Simulation summary

Q: What does BLYP+D3 give for ordered Cd$_{0.75}$Mg$_{0.25}$S$_{0.5}$Te$_{0.5}$ in Pmm2 (-0.8% biaxial strain in the (100) plane)?
A: The average volume per atom is 29.0 Å³/atom.

Q: What does PET-OMat-S (machine-learned potential) give for intermetallic TiAl$_8$ in I4/mmm?
A: The average volume per atom is 16.4 Å³/atom.

Task: estimate the PBEsol result for cubic perovskite rubidium calcium hydride (+2.4% biaxial strain in the (001) plane).
Answer: average volume per atom 18.6 Å³/atom
When unstrained RbCaH3 (Pm-3m) is measured, the volume is 18.80 Å³/atom (diffraction).

Task: estimate the r2SCAN result for ordered Cd$_{0.25}$Hg$_{0.75}$Te in R3m.
Answer: average volume per atom 35.5 Å³/atom

Task: estimate the HSE06 result for the cerium nickel silicide CeNiSi in I4$_1$md.
Answer: average volume per atom 18.1 Å³/atom

Q: What does rev-vdW-DF2 give for 1T-vanadium disulfide (-1.5% biaxial strain in the (10-10) plane)?
A: The average volume per atom is 16.2 Å³/atom.

Task: estimate the r2SCAN result for Al$_2$GeSe in I$\bar{4}$2d (at 4 GPa).
Answer: average volume per atom 22.4 Å³/atom

Q: What does r2SCAN+D3(BJ) give for Sn$_2$TiS$_3$Se$_3$ in R3 (+2% uniaxial strain along [11-20])?
A: The average volume per atom is 23.9 Å³/atom.

Task: estimate the r2SCAN result for VCaNO$_2$ in I4/mcm.
Answer: average volume per atom 10.7 Å³/atom

Task: estimate the MACE-MPA-0 (machine-learned potential) result for intermetallic CoCu$_2$Al$_4$ in C2/m (+1% biaxial strain in the (001) plane).
Answer: average volume per atom 13.6 Å³/atom

Task: estimate the MACE-MPA-0 (machine-learned potential) result for Zn3P2O8 in P-1 (-2.25% uniaxial strain along [010]).
Answer: average volume per atom 11.7 Å³/atom
In experiments on unstrained Zn3P2O8 (C2/c), the volume is 12.80 Å³/atom (diffraction).

Q: What does PBEsol give for Ga$_7$P$_3$AsSb$_3$ in Imm2?
A: The average volume per atom is 19.6 Å³/atom.